First-principles data

crystal	symmetry	system	method	calculated energy band gap [eV]	measured
cubic cadmium selenide	#216	ε_biax = +2% in the (001) plane, all other strains zero	PBEsol0	1.71	unstrained CdSe (sphalerite, F-43m): band gap = 1.7 eV (300 K, direct)
ordered Ca0.5Sr0.5SnO3	#225	-	HSE06@PBE	3.32	-
BiSb3Te6	#160	-	HSE06	0.20	BiSb3Te6 (alloy, R-3m): band gap = 0.17 eV (FTIR absorption edge)
CdMgSSe	P3m1	+1% biaxial strain in the (11-20) plane	PBEsol	1.19	-